[r2SCAN+rVV10] trigonal KCaAcBr₆ (P3̄1c): volume = 38 Å³/atom
[DFT-r2SCAN] rhombohedral LaSc₂ (R3̄m): volume = 28 Å³/atom
[r2SCAN+rVV10] triclinic C₁₄H₁₈BrNO₃S (P1̄): volume = 9 Å³/atom
[r2SCAN+rVV10] triclinic (UO₂)₂(C₂O₄)(OH)₂·2H₂O (P1̄): volume = 11 Å³/atom; vs lab value: volume = 11.76 Å³/atom (diffraction)
[DFT-r2SCAN] hexagonal Sr₂PtCuP₂ (P6̄m2): volume = 21 Å³/atom
[DFT-r2SCAN] orthorhombic HoPdAl: volume = 19 Å³/atom
[DFT-r2SCAN] hexagonal Sc₆RuBi₂ (P6̄2m): volume = 23 Å³/atom
[DFT-r2SCAN] orthorhombic Ba₄Y₂Cu₅PdO₁₄ (Pmmm): volume = 13 Å³/atom
[DFT-r2SCAN] monoclinic Zr₃GaAl₃ (C2/m): volume = 19 Å³/atom
[r2SCAN+rVV10] monoclinic Gd(NO₃)₃ (P2₁/c): volume = 13 Å³/atom
[DFT-r2SCAN] triclinic Sc₄Zr₃O₁₂ (P1̄): volume = 12 Å³/atom
[DFT-r2SCAN] La2Ru4Ge3P (P4mm): volume = 18 Å³/atom
[DFT-r2SCAN] RbK(BH4)2 (R-3m): volume = 13 Å³/atom
[r2SCAN+rVV10] rhombohedral Rb₂HgNpCl₆ (R3̄): volume = 33 Å³/atom
[DFT-r2SCAN] tetragonal Ca₅Ir₂Bi (I4/mcm): volume = 28 Å³/atom
[DFT-r2SCAN] Zr5Mn4Rh (P4/mmm): volume = 19 Å³/atom
[DFT-r2SCAN] orthorhombic Ca₂Zn₅Ga (Cmcm): volume = 19 Å³/atom
[DFT-r2SCAN] orthorhombic Y₂Cu₂Al (Immm): volume = 20 Å³/atom
[DFT-r2SCAN] tetragonal Hf₂VGe₂ (P4/mbm): volume = 17 Å³/atom
[r2SCAN+rVV10] PrNpO2I2 (P4mm): volume = 25 Å³/atom
[r2SCAN+rVV10] monoclinic C₁₉H₁₅ClN₄O (Cc): volume = 10 Å³/atom
[DFT-r2SCAN] orthorhombic Mg₄Co (Ibam): volume = 19 Å³/atom
[r2SCAN+rVV10] monoclinic K₃SmAc₂Te₆ (C2/m): volume = 39 Å³/atom
[DFT-r2SCAN] rhombohedral CaNiIr₂Al₄ (R3̄m): volume = 17 Å³/atom
[DFT-r2SCAN] tetragonal V₂WAl (P4/mmm): volume = 14 Å³/atom
[DFT-r2SCAN] CaPbBi2O6 (R3): volume = 16 Å³/atom
[DFT-r2SCAN] tetragonal BaCu₆Ge₂ (P4/mmm): volume = 17 Å³/atom
[r2SCAN+U+rVV10] trigonal RbNiCoCl₆ (P312): volume = 26 Å³/atom
[DFT-r2SCAN] orthorhombic La₃Fe₈B₆ (Fmmm): volume = 13 Å³/atom
[r2SCAN+rVV10] monoclinic Sc₂Po₃ (C2/m): volume = 32 Å³/atom
[r2SCAN+rVV10] orthorhombic Rb₄AuBr₃ (Cmmm): volume = 40 Å³/atom
[DFT-r2SCAN] Sc2Rh3Ge5 (Cmc21): volume = 16 Å³/atom